Compound & Symmetry & Case & experiment & Functional & Theoretical band gap [eV] \\
\hline
NaF & Pm-3m & - & NaF (Fm-3m): band gap = 11.5 eV & GW (G0W0@PBEsol) & 9.90 \\
ordered Hf$_{0.5}$Ti$_{0.5}$N & P$\bar{6}$m2 & -1% uniaxial strain along [1-100] & - & PBEsol & 0.00 \\
monoclinic YNbO$_{4}$ & - & - & optical gap = 4.3 eV (luminescence excitation spectrum) & PBEsol & 3.56 \\
Cu$_{3}$GaO$_{3}$ & R32 & - & - & PBEsol & 0.00 \\